Simulation summary

Formula  Space group  Case  Method  Remark  Ionization potential [eV]  experiment
ordered AlP0.5As0.25Sb0.25  Cm, no. 8  (010) surface, slab thickness = 10.1 Å  HSE06@PBE  -  5.60  -
BiSbSeTe2  R3m, no. 160  isolated sheet, thickness 1 layer  DFT-LDA  doubtful  5.74  -
ZrSSe  -  neutral Se vacancy in a sheet, cell size N_atoms = 36  HSEsol  -  5.07  -
LiSbTe2  P-421m, no. 113  (100) surface, slab thickness = 11.0 Å  GGA-PBEsol  -  4.93  -
Li2HCl  R-3m, no. 166  (10-10) surface, slab thickness = 5.8 Å  r²SCAN  -  5.88  -
LiBGeO4  I-4  (100) surface, 4.5 Å film  HSE  -  8.48  -
Al2GeSiO7  Cm  (010) surface, 11.8 Å film  r2SCAN+D3(BJ)-ATM  -  7.39  -
ordered Li2S0.5Se0.5  R-3m, no. 166  (11-20) surface, slab thickness = 8.3 Å  PBE+D4  -  5.31  -
GeBiSbTe4  -  isolated sheet  BLYP  doubtful  4.38  -
rhombohedral WS2  -  isolated sheet, 4L  DFT-LDA  doubtful  5.14  WS2 (R3m): ionisation energy = 5.74 eV (film, 1 layer)
cristobalite-type BAsO4  -  (100) surface, slab thickness = 9.0 Å  HSE06@PBE  -  9.80  -
GeSb2Se2Te2  R3m, no. 160  isolated sheet, 2L  rev-vdW-DF2  doubtful  4.79  -